Simulation summary

Q: What does r2SCAN meta-GGA give for HfZr2WC4 (space group P63mc)?
A: The volume is 12.1 Å³/atom.

Q: What does r2SCAN+rVV10 give for Cs4RbBiNbO3 (space group Pnnm, #58)?
A: The volume is 38.3 Å³/atom.

Q: What does r2SCAN meta-GGA give for Sr6Mn2TiGe3O18 (space group P4mm, #99)?
A: The volume is 11.1 Å³/atom.

Task: estimate the r2SCAN meta-GGA result for RuOF2 (space group Cmmm, #65).
Answer: volume 15.6 Å³/atom

Task: estimate the r2SCAN meta-GGA result for Ni3Ga2GeSi3 (space group P3m1, #156).
Answer: volume 13.8 Å³/atom

Q: What does HSE06 hybrid DFT give for Ga3BN4 (space group Cm, #8)?
A: The volume is 9.9 Å³/atom.

When LaAlO3 (Pm-3m) is measured, the volume is 11.08 Å³/atom (diffraction).
Q: What does r2SCAN+rVV10 give for cubic LaAlO3?
A: The volume is 10.8 Å³/atom.

In experiments on Ag3AsS3 (R3c), the volume is 20.85 Å³/atom (63 K, diffraction).
Task: estimate the r2SCAN+rVV10 result for proustite (Ag3AsS3).
Answer: volume 20.9 Å³/atom

Q: What does r2SCAN meta-GGA give for intermetallic Mn6Ni5CuAl4 (space group R3m, #160)?
A: The volume is 12.5 Å³/atom.

Task: estimate the HSE06+D3 result for TlW2SbSe6 (space group Pc).
Answer: volume 22.9 Å³/atom

Task: estimate the r2SCAN meta-GGA result for copper magnesium zinc telluride (Cu2Mg5Zn10Te16) (space group I-42m, #121).
Answer: volume 29.1 Å³/atom

Experimentally, CaSiN2 (Pbca) has a volume of 12.11 Å³/atom (150 K, diffraction).
Task: estimate the r2SCAN+rVV10 result for alpha-CaSiN2.
Answer: volume 11.9 Å³/atom

Q: What does r2SCAN meta-GGA give for NaRh3O6 (space group C2/m)?
A: The volume is 13.1 Å³/atom.

Q: What does r2SCAN+rVV10 give for CdZnTe2 (space group Pna21)?
A: The volume is 31.2 Å³/atom.

Q: What does r2SCAN meta-GGA give for NaBC (space group P6_3/mmc, #194)?
A: The volume is 9.4 Å³/atom.

Q: What does r2SCAN meta-GGA give for Mg2WMoN4 (space group Pbcm)?
A: The volume is 9.7 Å³/atom.